Computed values

compound & space group & functional & ΔE$_f$ [eV/atom] & lab value \\
\hline
Gd$_2$ZrO$_5$ & C2/c & r²SCAN & -3.69 & - \\
CaSi$_2$O$_5$ & Pbam & HSE06 & -2.90 & CaSi2O5 (P-1): formation enthalpy -2483 kJ/mol (by high-temperature oxide melt calorimetry) \\
Fe6Zn2C & P4/mmm & r²SCAN & 0.08 & - \\
Ca$_3$Au$_2$Bi & Pnma & r²SCAN+rVV10 & -0.86 & - \\
SrCa$_5$O$_6$ & C2/m & HSE06 & -2.94 & - \\
MgNi$_4$As$_2$ & P4$_2$/mnm & PBEsol & -0.36 & - \\
orthorhombic CaZrO$_3$ & - & r²SCAN & -3.60 & formation enthalpy -1766.9 kJ/mol (298 K) \\
Al$_8$BiAs$_7$ & F-43m & r²SCAN & -0.51 & - \\
Ni3Hg2S2 & R-3m & r²SCAN & -0.29 & - \\
MgBeGe$_2$P$_4$ & I-4 & B3LYP & -0.39 & - \\
Ba$_4$GaI$_3$ & C2/m & r²SCAN+rVV10 & -1.35 & - \\
MgTi4Co5 & R-3m & r²SCAN & -0.32 & - \\